Computed values

Task: estimate the PET-OMat-S (machine-learned potential) result for the Pt_Ni defect (7-fold site) in hexagonal PbNi4CaSi2 in P-6m2 (1 in 16).
Answer: substitution energy -0.52 eV

Q: What does revPBE give for rhombohedral Li2GeWO6 in R-3 (remark: doubtful: it includes the strain energy of another functional's geometry)?
A: The E_f is -1.82 eV per atom.

Q: What does PBEsol give for a (100) slab of ε-Ti2N in P42/mnm (4.9 Å film)?
A: The specific surface energy is 2.93 J/m2.

Task: estimate the PBEsol result for orthorhombic TiGeSi in F222.
Answer: near-Fermi-level density of states (DOS, window half-width ≈ 0.4 eV) 0.353 states/eV per atom

Task: estimate the HSE06 result for a (100) slab of alpha-CdSO4 in Pmn21 (9.9 Å film).
Answer: theoretical direct gap Eg,dir 4.927 eV

Task: estimate the PBE result for a freestanding sheet of monoclinic MoTaS4 in Pm (2 layers).
Answer: near-Fermi-level density of states (DOS, window half-width ≈ 0.2 eV) 0.454 states/eV per atom

Task: estimate the MACE-MPA-0 (machine-learned potential) result for monoclinic SnGeSTe in Cm.
Answer: mean atomic volume 27.4 A^3/atom

Measurements on TaYO4 (P2/c) find a formation enthalpy of -3.571 eV/atom (M' monoclinic, powder, 298 K, oxide melt solution calorimetry with literature oxide enthalpies).
Task: estimate the PBE result for M'-TaYO4 in P2/c (remark: doubtful: it includes the strain energy of another functional's geometry).
Answer: E_f -3.34 eV per atom

Q: What does PET-OMat-S (machine-learned potential) give for the neutral v_N defect in GaN (36-atom cell, N-rich)?
A: The formation energy E_f is 2.82 eV.

Q: What does SevenNet-l3i5 (machine-learned potential) give for the (11-20) surface of Cd2Zn2SeTe3 in R3m (8.9 Å film)?
A: The specific surface energy is 0.20 J/m2.

Task: estimate the LDA result for a (0001) slab of trigonal Al3Cu2 in P-3m1 (10.0 Å film) (remark: doubtful: it includes the strain energy of another functional's geometry).
Answer: specific surface energy 1.43 J/m2

Q: What does PBEsol give for the neutral v_O defect (site 9 of 10) in monoclinic ScYSiO5 in C2 (32-atom cell, from the pure elements)?
A: The formation energy E_f is 5.77 eV.